Calculated properties

GaBN2 [P3m1] / PET-MAD-S 1.6 (machine-learned potential) / lowest zone-centre optic mode frequency (negative when imaginary) 266.9 cm^-1
Au2In4Pb [I4mm] / DFT (r2SCAN) / mean atomic volume 24.0 Å^3/atom
MgNbOsAl [F-43m] / vdW-DF / mean atomic volume 16.2 Å^3/atom
TlC4O2F2 [P-1], uniaxially strained by +0.75% along [010] / DFT (r2SCAN) / average electron effective mass 1.15 mₑ
Zr2Ti2Hg [Cmmm] / optB88-vdW / electronic DOS in a window of about ±0.2 eV centered on the Fermi energy 1.214 states/eV per atom
Sr2Au6Sn [C2/m] / DFT (r2SCAN) / mean atomic volume 23.2 Å^3/atom
Li4SiGeS6 [Cm], +3% biaxial strain in the (001) plane / vdW-DF-cx / mean atomic volume 20.8 Å^3/atom
IrRhGa4 [P4/mmm] / PET-OMAD-S (machine-learned potential) (remark: without LO-TO splitting) / maximum zone-center phonon frequency (no LO-TO splitting) 204 cm^-1
Ta2RuCo [P4/mmm], at 4 gigapascals / DFT (PBEsol) / electronic DOS in a window of about ±0.4 eV centered on the Fermi energy 0.934 states/eV per atom / maximum spin magnetic moment on a single atom 1.107 Bohr magnetons
Na4BaAs2 [R-3m], +2% biaxial strain in the (10-10) plane / DFT (PBEsol) / mean atomic volume 27.4 Å^3/atom
Ga2Al4Sb3As3 [Cm] / PBE0 / computed minimum direct band gap 1.451 eV
sodium monouranate [Pbam], +4.5% [010]/[100] shear strain / DFT (PBEsol) / computed minimum direct band gap 1.909 eV
TaWIrPt5 [Amm2] / r2SCAN+rVV10 / E_form -0.47 eV atom⁻¹
BaAgAlF6 [P312], at 3 GPa / PET-MAD-S 1.6 (machine-learned potential) / mean atomic volume 15.4 Å^3/atom
Mn4FePtPd4 [P4mm], in the Mn4FePtNi4 lattice / MACE-MPA-0 (machine-learned potential) / G_Hill 57.37 GPa / E_VRH 155.1 GPa / elastic constant C11 248.9 GPa / elastic constant C12 169.2 GPa / elastic constant C13 255.6 GPa / elastic constant C33 323.2 GPa
Ge3Cl2Br4 [P-3m1] / r2SCAN+rVV10 / average electron effective mass 0.45 mₑ
Ni3Cu2Zn3 [Immm] / DFT (r2SCAN) / longest Ni bond length in the first coordination shell 2.942 Å
PtGeO [Pca21] / MACE-MPA-0 (machine-learned potential) / mean atomic volume 14.6 Å^3/atom
Na4ZnBi2 [R-3m] / DFT (r2SCAN) / average electron effective mass 0.13 mₑ
VMoCo8 [P4/m] / SevenNet-0 (machine-learned potential) / G_Hill 62.77 GPa / E_VRH 172.5 GPa / elastic constant C11 299.3 GPa / elastic constant C12 187.0 GPa / elastic constant C13 204.0 GPa / elastic constant C33 270.7 GPa
Fr2AsOF5 [I4mm], at 1.5 gigapascals / DFT (PBEsol) / mean atomic volume 19.8 Å^3/atom
ordered InAs0.5P0.5 [P4/mmm], +0.75% [001]/[110] shear strain / PBEsol+SOC (remark: doubtful) / average electron speed at the Fermi level 6.587 10⁵ m/s
C36H32O4 [P-1], at 2 gigapascals / rVV10 / lattice parameter a 7.972 Å / lattice parameter b 8.660 Å / lattice constant c 9.772 Å / density 1.484 g/cm3 / mean nearest-neighbour (NN) spacing 1.152 Å / d_min(H–first shell) 1.085 Å [experiment: C36H32O4 (P-1): a = 8.496, b = 9.22, c = 10.151 Å (single crystal, 293 K, single-crystal X-ray diffraction, on the paper's own axes)]
InGaAlTe3 [Cm] / rev-vdW-DF2 / E_form -0.33 eV atom⁻¹